First-principles data

When Ca2AgTaO6 (P21/m, no. 11) is calculated with G₀W₀@r2SCAN, the calculated minimum direct gap minus fundamental gap from G0W0, excluding exciton binding is 0.16 eV.

When SrV2O6 (Pnma, no. 62) is calculated with r²SCAN, the κ_lat along the highest-conductivity axis (T = 300 K, r²SCAN) is 6.58 W m⁻¹ K⁻¹.

When Sc3GaS6 (R3, no. 146) is calculated with evGW0, the calculated VBM–CBM gap is 2.67 eV.

When MgHg2Te3 (Cc, no. 9) is calculated with Boltzmann equation in r2SCAN, the ratio of maximum to minimum directional lattice thermal conductivity at 300 K from the Boltzmann transport equation with the r2SCAN functional is 1.35, the smallest eigenvalue of the κL tensor at 300 K (r2SCAN-BTE) is 0.46 W m⁻¹ K⁻¹, the mean fractional phonon linewidth ⟨Γ/ω⟩ at T = 300 K from r²SCAN is 6.9 % and the BTE-calculated mean phonon thermal conductivity κph at 300 K using the r²SCAN functional is 0.55 W m⁻¹ K⁻¹.

When ScCrMn (Amm2, no. 38) is calculated with GGA-PBEsol, the enthalpy of formation is -0.01 eV atom⁻¹.

We ran r2SCAN+rVV10 on MgRhBi (Pnma, no. 62) and found that its magnetic moment is 0.00 μ_B/atom.

We ran HSE on Sr6HfO8 (Fm-3m, no. 225) and found that its calculated VBM–CBM gap is 5.12 eV.

When Sr2Ni10H (Cmmm) is calculated with r²SCAN, the cell volume per atom is 13.3 Å^3/atom.

We ran derived from displacements and Berry phases for the dielectric response (r2SCAN) on Ba2Cu(AsO4)2 (C2/m) and found that its frequency of the softest polar mode is 105 1/cm.

We ran a model fitted to full electron-phonon transport (PBEsol, on bands fitted to HSE06's) on BaZnO2 (P3121, no. 152) and found that its peak directionally averaged thermoelectric power factor for electrons, predicted by a model fit to full matrix elements is 1.8 μW/(cm K²).

When the (011) surface of CaScAlSiO6 (P21/c) is calculated with r²SCAN, the valence band maximum below the vacuum level is 6.85 eV.

When the (011) face of CaNb2O6 (P21/c, no. 14) is calculated with r²SCAN, the specific surface energy is 0.96 J m⁻².

We ran HSE on Sr2Ru3O8 (C2/m, no. 12) and found that its HSE06 BTE mean free path Λ50 at 50% thermal conductivity accumulation at 300 K is 38.8 nm, its relative weight of the four-phonon channel in the scattering of phonons that carry heat, from HSE06-based Boltzmann transport at 300 K is 3.1 % and its increase in lattice thermal conductivity on isotopic purification at 300 K (HSE06) is 0.82 %.

When CaLaFeTaO6 (Pc) is calculated with r2SCAN+U, the bulk elastic modulus is 157 GPa.

We ran the bands' velocities (r2SCAN, with PBEsol's spin-orbit correction) on Y3PtO (Cmcm) and found that its plasma frequency (r2SCAN, with any SOC correction) is 2.32 eV.

We ran HSE06+D3 on SbAsS3 (Pnma) and found that its enthalpy of formation is -0.20 eV atom⁻¹.

When Ag2ZnSnTe4 (I-4) (temperature: 900, bands: hse06, doping: 19) is calculated with Boltzmann transport in two models of scattering (r2SCAN's bands fitted to HSE06's, with spin-orbit coupling), the dual-sign Seebeck coefficient at 900 K is -76 μV K⁻¹.

We ran r2SCAN with independent particles and G0W0's gap, at 589 nm on 4H-ZnS (gap: G0W0, wavelength: 589, thickness: 500) and found that its refractive index at 589 nm (for photon energies below the direct gap) is 2.32 and its double refraction at 589 nm (if that is longer than the direct-gap wavelength) is 0.009.

We ran r2SCAN+rVV10 on Mg5Te4S (I-4m2) and found that its enthalpy of formation is -1.12 eV atom⁻¹.

We ran HSE06 with independent particles, at long wavelengths on TiNb3O6 (R-3, no. 148) (wavelength: 589) and found that its independent-particle refractive index n(λ → ∞) from the HSE06 band structure is 2.875 and its static birefringence Δn (HSE06, IPA) is 0.126.

When TiSnO4 (Cmmm) is calculated with a fit to the RPA's screening (on r2SCAN's bands), the inverse screening length is 1.43 Å⁻¹.

When Ba3Fe2Ge4O14 (C2, no. 5) is calculated with r2SCAN+U, the enthalpy of formation is -2.31 eV atom⁻¹.

When ordered HgGe0.5Si0.5P2 (I-4, no. 82) is calculated with derived from AMSET without the carriers' screening of phonons (r2SCAN's bands fitted to HSE06's, with spin-orbit coupling), and from the phonons' Boltzmann equation (r2SCAN), the maximum p-type thermoelectric figure of merit at 900 K (κL scaled from 300 K) is 1.91.

We ran r²SCAN on the (102) face of Gd4Co3Ga16 (P4/mmm, no. 123) and found that its specific surface energy is 1.31 J m⁻².

When SrNi4O8 (R-3m, no. 166) is calculated with r2SCAN+U, the bulk elastic modulus is 102 GPa.

We ran r²SCAN on NaCu4Se3 (P4/mmm, no. 123) and found that its cell volume per atom is 18.2 Å^3/atom.

When the (010) face of M'-type TbTaO4 is calculated with r²SCAN, the specific surface energy is 0.85 J m⁻².

We ran r2SCAN+rVV10 on MgPd3As (C2/m, no. 12) and found that its magnetic moment is 0.00 μ_B/atom.

We ran DD-r2SCANH with spin-orbit coupling on La3GaSe6 (Cmc21, no. 36) and found that its energy by which the lowest direct gap exceeds the band gap with the DD-r2SCANH functional is 0.01 eV.

We ran r2SCAN+U with the gap of HSE06, with independent particles on V3MoO6 (R3, no. 146) and found that its film extinction coefficient at 248 nm is 0.73 and its refractive index n of the film at 248 nm is 2.55.

We ran r²SCAN on MgPd2In3 (P-4m2, no. 115) (spin-orbit: if heavy) and found that its Allen-Dynes logarithmic average frequency ωln (r2SCAN, any SOC correction included) is 11.1 meV and its electron–phonon coupling constant times mean square phonon energy (r2SCAN, including any spin–orbit correction) is 68 meV².

When ThOTe (P4/nmm) is measured, the volume is 21.47 Å³/atom (diffraction). We ran r2SCAN+rVV10 on ThOTe (P4/nmm) and found that its cell volume per atom is 21.7 Å^3/atom.